Na2HgO2 (I4/mmm) by MACE-MPA-0 (machine-learned potential) -> volume 16.4 Å³/atom; vs observed: volume = 15.49 Å³/atom (diffraction)
Mo2WO9 (Cmmm) by DFT-PBE -> volume 15.2 Å³/atom
trigonal Ga2AlB3N3P3 (P31m, no. 157) by DFT-PBE -> volume 11.9 Å³/atom
monoclinic Ge4SnSiN8 (Pm, no. 6) by PET-OMAD-S (machine-learned potential) -> volume 12.7 Å³/atom
CsCl-type MgLi by DFT-PBE -> volume 20.2 Å³/atom
monoclinic Zn2GeSiN4 (Pc, no. 7) by PW91 -> volume 11.2 Å³/atom
BiSb (R3m) by PET-OMAD-S (machine-learned potential) -> volume 32.3 Å³/atom
TiAlGa2O6 (R3) by DFT-PBEsol -> volume 9.7 Å³/atom
tetragonal In2PN (P-4m2, no. 115) by PBE+D3(BJ) -> volume 20.5 Å³/atom
tetragonal GaIn2AlAs4 (P-42m, no. 111) by PBE+D3(BJ) -> volume 26.0 Å³/atom
rhombohedral AlBiO3 by DFT-PBE -> volume 11.4 Å³/atom
triclinic In6Cd6ZnMg3 (P1, no. 1) by DFT-PBEsol -> volume 22.0 Å³/atom
orthorhombic CoVSi (Pnma, no. 62) by DFT-PBEsol -> volume 11.7 Å³/atom; vs observed: volume = 12.23 Å³/atom (293 K, diffraction)
orthorhombic CdLa2Si (Amm2, no. 38) by DFT-PBE -> volume 28.9 Å³/atom
orthorhombic calcium bromide by DFT-PBEsol -> volume 32.0 Å³/atom; vs observed: volume = 32.74 Å³/atom (diffraction)
NaCl-type calcium telluride by PET-OMat-S (machine-learned potential) -> volume 32.8 Å³/atom; vs observed: volume = 31.93 Å³/atom (diffraction)
trigonal GaAl3As2Sb2 (P3m1, no. 156) by PET-MAD-S 1.6 (machine-learned potential) -> volume 26.1 Å³/atom
tetragonal CoAgLaGe2 (I-4m2, no. 119) by DFT-PBEsol -> volume 18.5 Å³/atom
trigonal AlGaN2 (P3m1, no. 156) by DFT-PBEsol -> volume 10.9 Å³/atom
NbCo2Al (P4/mmm) by DFT-PBEsol -> volume 12.4 Å³/atom
Rh (rhodium metal) by MACE-MPA-0 (machine-learned potential) -> volume 14.1 Å³/atom; vs observed: volume = 13.75 Å³/atom (diffraction)
orthorhombic Mo2Ta3C5 (Immm, no. 71) by DFT-PBEsol -> volume 10.7 Å³/atom
orthorhombic Ni3CoSi8 (Pmmm, no. 47) by SevenNet-0 (machine-learned potential) -> volume 13.3 Å³/atom
chalcopyrite copper indium diselenide by DFT-r2SCAN -> volume 24.6 Å³/atom; vs observed: volume = 24.30 Å³/atom (293 K, diffraction)